First-principles data

Task: estimate the DFT-PBE result for HfSnGe2Si2N8 [Pm].
Answer: mean electron mass 0.31 m_e

Task: estimate the DFT (LDA) result for Ge2Sb2Te5 [Cm].
Answer: energy of formation -0.06 eV/atom
When Ge2Sb2Te5 (layered tetradymite-like, P-3m1) is measured, the formation enthalpy is -96.16 kJ/mol (298 K, silver-saturated, extrapolated from 455-505 K, EMF of galvanic cells).

Task: estimate the DFT-PBEsol result for ZrSiC2 [P3m1].
Answer: lattice constant a 3.315 Å, lattice constant c 11.05 Å, density 4.527 g/cm³, mean distance to the nearest neighbour 1.979 Å and shortest distance between two atoms 1.850 Å

Task: estimate the DFT-PBE result for ordered W0.5Mo0.5Si2(100) surface [Cmmm] (6.8 Å film).
Answer: work function 4.25 eV

Task: estimate the DFT-PBEsol result for Vac_{Al}^{×} in Mg3Pt2Al intermetallic [Fd-3m] (24-atom cell).
Answer: density of states within about 0.4 eV of the Fermi level 0.390 states/eV per atom

Task: estimate the DFT (r2SCAN) result for a (100)-oriented slab of CoCuAl intermetallic (about 7 Å thick, with Sn for the outermost Al).
Answer: net moment 0.49 μB/atom

Task: estimate the DFT-PBEsol result for the (11-20) surface of lanthanum silver zinc arsenide (LaAgZnAs2) [P3m1] (8.6 Å film).
Answer: ionization energy 3.95 eV

Task: estimate the PW91 result for ilmenite-type LiNbO3 [R-3].
Answer: calculated band gap 4.02 eV
As measured, LiNbO3 (trigonal, R3c) has a band gap of 4.2 eV (single crystal).

Task: estimate the WC result for nickel sulfide (NiS2) [Pnma].
Answer: density of states within about 0.4 eV of the Fermi level 0.689 states/eV per atom

Q: What does DFT-PBE give for Va_{V}^{×} in magnesium vanadium oxide (MgV2O6) [C2/m] (27-atom cell)?
A: The mean outward shift of the defect site's first shell of neighbours is -0.023 Å and the largest shift of a host atom is 1.047 Å.

Task: estimate the DFT-PBEsol result for the (110) surface of Mn2NiZn [P4/mmm] (6.1 Å film).
Answer: mean distance to the nearest neighbour 2.463 Å, distance between the film's outermost nuclei 4.224 Å and shortest distance between two atoms 2.367 Å

Q: What does DFT-PBEsol give for In_{Au} in Au2CuSn3 intermetallic [R-3c] (25% In)?
A: The lattice constant a is 7.620 Å, the mean distance from the doped site to its 8 nearest neighbours is 2.914 Å and the change in volume per atom is 4.577 %.

Q: What does HSE06@PBE give for GeSi2(001) surface [C2/c] (9.7 Å film, hydrogen-capped)?
A: The calculated smallest direct gap is 1.558 eV.

Task: estimate the LAK result for a neutral Li interstitial in InAl5As6 [P1] (24-atom cell, from the pure elements) (remark: doubtful: it includes the strain energy of another functional's geometry).
Answer: defect formation energy 1.14 eV

Task: estimate the rev-vdW-DF2 result for Vac_{Te}^{×} (next to 3 W) in ordered Mo0.5W0.5Te2 [P-6m2] (24-atom cell, from the pure elements).
Answer: defect formation energy 2.84 eV

Task: estimate the PBEsol+D3(BJ) result for a 2D sheet of ordered GaTe0.5Se0.5 [P3m1] (2 layers).
Answer: calculated smallest direct gap 1.060 eV
In experiments on GaTe0.5Se0.5 (alloy, monoclinic, C2/m), the band gap is 1.8 eV (nanostructure, photoluminescence).

Task: estimate the TPSS result for HgGeNAs(11-20) surface [P3m1] (7.7 Å film) (remark: doubtful: it includes the strain energy of another functional's geometry).
Answer: surface energy 0.31 J/m2

Q: What does DFT-PBEsol give for LaNiBN [P4/nmm]?
A: The density of states within about 0.2 eV of the Fermi level is 0.437 states/eV per atom.

Task: estimate the WC result for the (110) surface of VNbO4 [I41md] (4.7 Å film).
Answer: net moment 0.33 μB/atom

Q: What does DFT-PBE give for W_{Zr} in CsCl-type ZrRu (1 in 16) (remark: doubtful)?
A: The substitution energy is 2.09 eV.

Q: What does DFT-PBEsol give for ordered Hf0.25Zr0.75 [P-6m2]?
A: The lattice constant a is 3.180 Å and the lattice constant c is 10.17 Å.

Task: estimate the DFT (r2SCAN) result for the (0001) surface of beta-Si3N4 [P63/m] (4.4 Å film).
Answer: ionization energy 5.99 eV

Q: What does PW91 give for CaCdSi2O6 [C2/c]?
A: The hole mass (harmonic mean over directions) is 2.322 m_e.

Task: estimate the DFT-PBEsol result for the (010) surface of indium aluminum phosphide (In2AlP3) [Cc] (6.1 Å film).
Answer: electron affinity 4.88 eV